When the Na$_{3}$Ag$_{2}$Cl$_{5}$ (010) surface [Immm, No. 71] (11.0-Å-thick slab) is calculated with DFT-PBEsol, the mean nearest-neighbour (NN) spacing is 2.710 Å, the film thickness t from the outermost nuclear positions is 8.566 Å and the shortest interatomic contact is 2.679 Å.

When TiPtSi [F$\bar{4}$3m, No. 216] is calculated with DFT (r2SCAN), the calculated largest energy gap near the Fermi level is 1.085 eV and the calculated energy gap between occupied and unoccupied states is 1.085 eV.

We ran DFT (LDA) on the MoGeSi (110) surface [I4mm, No. 107] (4.6-Å-thick slab) (remark: doubtful: it includes the strain energy of another functional's geometry) and found that its specific surface energy is 2.26 J m⁻².

We ran PET-MAD-S 1.6 (machine-learned potential) on substitutional germanium on the silicon site in Be$_{4}$NiSi [F$\bar{4}$3m, No. 216] (on 1 of 8 sublattice sites) and found that its substitutional energy is 0.65 eV.

When substitutional tellurium on the iodine site (4-fold site) in caesium triiodide [Pnma, No. 62] (on 1 of 24 sublattice sites) is calculated with DFT-PBEsol, the cell length a is 10.68 Å, the lattice parameter b is 6.803 Å, the cell parameter along the c axis is 10.21 Å and the ΔV$_{atom}$/V$_{atom}$ is 0.356 %.

We ran PET-OMat-S (machine-learned potential) on WMoIrCoCu$_{4}$ [Amm2, No. 38] and found that its max. Γ phonon freq. (computed cell) is 237.6 cm-1 and its ΔH$_{mix}$ relative to WMoIrCo$_{5}$ (Amm2) and WMoIrCu$_{5}$ (Amm2) is 31.24 meV atom⁻¹.

We ran r²SCAN0 on a 2D sheet of zinc tungsten oxide [C2/c, No. 15] (1L) and found that its calculated VBM–CBM gap is 6.05 eV.

When Sc$_{4}$In$_{3}$N$_{7}$ [R$\bar{3}$m, No. 166] is calculated with MACE-MPA-0 (machine-learned potential), the incompressibility is 173 GPa.

We ran PBE+D3(BJ) on substitutional arsenic on the sulfur site (site 1 of 2) in tungsten sulfide selenide [P$\bar{6}$m2, No. 187] (on 1 of 12 sublattice sites) and found that its substitutional energy is 2.12 eV.

When a neutral vacant silicon site (site 2 of 2) in GdScSi$_{2}$ [Amm2, No. 38] (supercell size: 28 atoms, reference: pure elements) is calculated with DFT-PBE, the formation energy is 2.33 eV.

We ran DFT-PBEsol on MnFePtNi [P4mm, No. 99] (remark: without LO-TO splitting) and found that its highest-frequency Γ mode without LO–TO splitting is 266 cm-1.

We ran rVV10 on the ThCo$_{2}$Si$_{2}$ (100) surface [I4/mmm, No. 139] (8.0-Å-thick slab) and found that its net magnetization is 0.00 Bohr magnetons per atom.

In experiments on SnS2 (P-3m1), the electron affinity is 4.16 eV (single crystal, 300 K, slight surface contamination, possible band bending, XPS and IPES). We ran DFT (LDA) on a sheet of 2H-SnS2 [P-3m1] (2 layers) and found that its CBM depth below vacuum is 5.40 eV.

When GaAlO$_{3}$ [R32, No. 155] is calculated with DFT-PBE, the formation energy from the elements is -2.40 eV per atom.

We ran DFT-PBE on the rocksalt magnesium selenide (110) surface [Fm$\bar{3}$m, No. 225] (7.8-Å-thick slab) and found that its E$_{vac}$ − E$_{VBM}$ is 5.14 eV.

We ran DFT (r2SCAN) on the G-phase MnAl$_{12}$ (001) surface (3.7-Å-thick slab) and found that its specific surface energy is 1.15 J m⁻².

When the manganese bismuthide (11$\bar{2}$0) surface [P6$_{3}$/mmc, No. 194] (6.2-Å-thick slab) is calculated with DFT (LDA) (remark: doubtful), the density of states within about 0.2 eV of the Fermi energy is 0.613 states/eV per atom and the spin polarization near E$_{F}$ is -3.78 %.

We ran DFT-PBE on a 2D sheet of TiPtS$_{3}$Te (remark: doubtful) and found that its work function is 4.47 eV.

We ran PET-OMAD-S (machine-learned potential) on sodium tetraselenophosphate [P$\bar{4}$2$_{1}$c, No. 114] and found that its frequency of the lowest Γ-point optical mode (negative values denote imaginary frequencies) is 22.90 cm-1.

When the CaZn$_{2}$As$_{2}$ (10$\bar{1}$1) surface [P$\bar{3}$m1, No. 164] (12.9-Å-thick slab) is calculated with PW91, the E$_{vac}$ − E$_{VBM}$ is 4.67 eV.

We ran DFT (r2SCAN) on a neutral vacant carbon site (next to 1 Hf and 3 Si) in HfSiC$_{2}$ [P3m1, No. 156] (cell size N$_{atoms}$ = 32) and found that its average outward displacement of the defect's nearest neighbors is -0.003 Å and its maximum host-atom displacement is 0.260 Å.

When substitutional iron on the gallium site (next to 4 P) in Ga$_{3}$P$_{2}$As [P3m1, No. 156] (on 1 of 12 sublattice sites) is calculated with DFT-PBEsol, the cell length a is 3.873 Å, the cell parameter along the c axis is 9.487 Å, the average of the 4 shortest interatomic distances from the doping site is 2.217 Å and the ΔV$_{atom}$/V$_{atom}$ is -1.762 %.

We ran rVV10 on a 2D sheet of orthorhombic palladium disulfide (1L) and found that its cleavage energy E$_{cl}$ is 0.48 J m⁻².

Experiment gives NaCrS2 (R-3m) an ordered moment of 3 μB (O3-type layered, rhombohedral, for Cr, quoted experimental value). We ran SCAN on O3-type sodium thiochromite and found that its largest local magnetic moment (spin contribution) is 3.001 Bohr magnetons.